First-principles data

[MACE-MPA-0+D3(BJ) (machine-learned potential)] InAgSTe (P1, no. 1), ordered, space group P1, 58% unlike pairs: transverse speed of sound in a polycrystal = 1.373 km/s, elastic Debye temperature = 151.0 K
[revPBE+D3(BJ)] Al3As2Sb (P3m1, no. 156): transverse speed of sound in a polycrystal = 3.059 km/s, elastic Debye temperature = 350.5 K
[PBEsol] KMgHBr2 (Pmmm): transverse speed of sound in a polycrystal = 2.311 km/s, elastic Debye temperature = 269.6 K
[PBEsol] ordered Ta0.5Nb0.5N (Imm2, no. 44): transverse speed of sound in a polycrystal = 4.702 km/s, elastic Debye temperature = 702.5 K
[LDA] Sn8SiC (Imm2): transverse speed of sound in a polycrystal = 2.202 km/s, elastic Debye temperature = 242.3 K
[PBE] germanium: transverse speed of sound in a polycrystal = 2.962 km/s, elastic Debye temperature = 333.9 K; vs experimental value: transverse speed of sound 3.1 km/s (293 K), Debye temperature 360 K (3-layer polytype, calorimetric, fitted where Cm = half of 3R)
[r2SCAN] wurtzite SiGe (P63mc): transverse speed of sound in a polycrystal = 4.011 km/s, elastic Debye temperature = 474.8 K
[PBEsol+D3] NaO3Cl (P2_1/m, no. 11): transverse speed of sound in a polycrystal = 2.503 km/s, elastic Debye temperature = 352.6 K; vs experimental value: NaO3Cl (cubic, P213): transverse speed of sound 2.358 km/s (298 K, Hill average of single-crystal constants, ultrasonic pulse), Debye temperature 319.7 K (298 K, from elastic constants, Hill average of room-temperature constants, resonance)
[PET-MAD-S 1.6 (machine-learned potential)] ordered In0.5Ga0.5P0.625As0.375 (P1, no. 1): transverse speed of sound in a polycrystal = 2.740 km/s, elastic Debye temperature = 315.3 K
[GFN1-xTB (tight binding)] SnSi3C4 (Pmm2): transverse speed of sound in a polycrystal = 5.143 km/s, elastic Debye temperature = 748.6 K
[MACE-MPA-0 (machine-learned potential)] ordered Ta0.5Nb0.5C (P-3m1, no. 164): transverse speed of sound in a polycrystal = 4.233 km/s, elastic Debye temperature = 624.8 K
[PBE] NbW (Cmmm, no. 65): transverse speed of sound in a polycrystal = 2.410 km/s, elastic Debye temperature = 314.4 K
[PBE] L12 titanium trialuminide (Pm-3m, no. 221): transverse speed of sound in a polycrystal = 4.533 km/s, elastic Debye temperature = 596.5 K; vs experimental value: TiAl3 (I4/mmm): Debye temperature 681 K (single crystal, 295 K, from elastic constants, ultrasonic velocities)
[PBE] indium phosphate (Cmmm, no. 65): transverse speed of sound in a polycrystal = 3.999 km/s, elastic Debye temperature = 610.7 K
[PBEsol] BeCd2S2Se (Imm2, no. 44): transverse speed of sound in a polycrystal = 2.277 km/s, elastic Debye temperature = 272.5 K
[PBE] fcc Fe (Fm-3m) (remark: not the ground state): transverse speed of sound in a polycrystal = 4.044 km/s, elastic Debye temperature = 605.9 K; vs experimental value: Fe (phase not stated): transverse speed of sound 3240 m/s (polycrystal, 293 K, isotropic, unbounded solid), Debye temperature 453 K (32 to 95 K, calorimetric, heat capacity Debye fit)
[PET-OMAD-S (machine-learned potential)] open-framework silicon (Si24): transverse speed of sound in a polycrystal = 4.476 km/s, elastic Debye temperature = 532.6 K; vs experimental value: Si (Fd-3m): transverse speed of sound 5.39 km/s (single crystal), Debye temperature 645 K (single crystal, 280 K)
[PBEsol] ZnCdMgO3 (P2_1, no. 4) (remark: doubtful: it relaxed to a cell whose proportions differ from the given one's by over 8%): transverse speed of sound in a polycrystal = 2.385 km/s, elastic Debye temperature = 340.2 K
[PBEsol] GaSc5N6 (P-6m2, no. 187): transverse speed of sound in a polycrystal = 4.127 km/s, elastic Debye temperature = 588.3 K
[PBEsol] ordered HfSn0.5Ge0.5O4 (Cmmm, no. 65): transverse speed of sound in a polycrystal = 3.625 km/s, elastic Debye temperature = 532.0 K
[SevenNet-0 (machine-learned potential)] Pd6Si2Ge (P-62c, no. 190): transverse speed of sound in a polycrystal = 1.636 km/s, elastic Debye temperature = 224.8 K
[r2SCAN+SOC] ZnHg2Te3 (C2, no. 5): transverse speed of sound in a polycrystal = 1.312 km/s, elastic Debye temperature = 138.2 K
[PBEsol] Ti2LaKO6 (Fm-3m, no. 225): transverse speed of sound in a polycrystal = 4.654 km/s, elastic Debye temperature = 677.2 K
[SevenNet-l3i5 (machine-learned potential)] Cs4F2ICl (P4/mbm, no. 127): transverse speed of sound in a polycrystal = 1.019 km/s, elastic Debye temperature = 100.6 K
[PBE] aluminum nitride (Fm-3m, no. 225): transverse speed of sound in a polycrystal = 7.373 km/s, elastic Debye temperature = 1187 K; vs experimental value: AlN (wurtzite, P63mc): transverse speed of sound 6333 m/s, or 6.333 km/s, Debye temperature 950 K (0 K, calorimetric)
[PBEsol] YTaO4 (P21): transverse speed of sound in a polycrystal = 3.321 km/s, elastic Debye temperature = 485.0 K
[PBEsol] TlAgSe (Pnma, no. 62): transverse speed of sound in a polycrystal = 1.242 km/s, elastic Debye temperature = 145.9 K
[GFN1-xTB (tight binding)] In2PAs (R3m): transverse speed of sound in a polycrystal = 1.936 km/s, elastic Debye temperature = 215.6 K
[PBE] platinum monogermanide (Pm-3m, no. 221) (remark: doubtful): transverse speed of sound in a polycrystal = 0.751 km/s
[PET-OMAD-S (machine-learned potential)] AgNaCl2 (P-3m1, no. 164): transverse speed of sound in a polycrystal = 1.729 km/s, elastic Debye temperature = 209.4 K
[MACE-MPA-0 (machine-learned potential)] Zr2HfN3 (P2/m, no. 10): transverse speed of sound in a polycrystal = 3.713 km/s, elastic Debye temperature = 537.8 K
[GFN1-xTB (tight binding)] SnSi5Ge6 (Pmm2, no. 25): transverse speed of sound in a polycrystal = 2.987 km/s, elastic Debye temperature = 345.1 K